Simulation summary

Li3HS (P4/mbm); r²SCAN+rVV10; density 1.63 g cm⁻³; formation energy ΔEcp relative to the most competing phases 51 meV/atom; E_coh per atom 3.10 eV atom⁻¹
trigonal BaPd₃Te₂ (P321); rev-vdW-DF2; density 7.30 g cm⁻³; formation energy ΔEcp relative to the most competing phases 243 meV/atom; density of states at the Fermi level 0.96 per eV per atom
SnO2 (C2/m); r²SCAN+rVV10; net magnetic moment μ 0.0 μB per atom
rhombohedral Sr₂Mg₁₁Cd₆ (R3̄m); r2SCAN; V/N 24 A^3/atom
trigonal PaRh₂P₂ (P3̄m1); PBEsol; direction-averaged CLTE (PBEsol, full QHA, T = 300 K) 7.0 10⁻⁶/K; degree of compensation of positive thermal expansion by NTE modes at T = 300 K, calculated with PBEsol 0.0 %; absolute value of the mean linear thermal expansion coefficient at 300 K (PBEsol) 6.8 10⁻⁶/K
rhombohedral KNa₂Cu₃Sb₂ (R3̄m); r2SCAN; density 4.50 g cm⁻³; formation energy ΔEcp relative to the most competing phases 41 meV/atom; E_coh per atom 2.78 eV atom⁻¹
HfTe (P-6m2); r2SCAN; formation energy -0.8 eV atom⁻¹
Y3Os2Ge3 (Cmcm); PBE; density 8.86 g cm⁻³; formation energy ΔEcp relative to the most competing phases 28 meV/atom; E_coh per atom 5.72 eV atom⁻¹; density of states at the Fermi level 0.39 per eV per atom
tetragonal K₃Pt₂H₈ (P4/mmm); r²SCAN+rVV10; net magnetic moment μ 0.0 μB per atom
monoclinic YCl₃ (C2/m); HSE06; calculated lowest direct bandgap 6.03 eV
BiCl3 (Pnma); r²SCAN+D4; density 4.92 g cm⁻³; formation energy ΔEcp relative to the most competing phases -259 meV/atom [measured: BiCl3 (Pna21): density = 4.75 g/cm³ (printed as specific gravity)]
NaCl-type LiH; r²SCAN+D4; V/N 8 A^3/atom [measured: volume = 8.45 Å³/atom (diffraction)]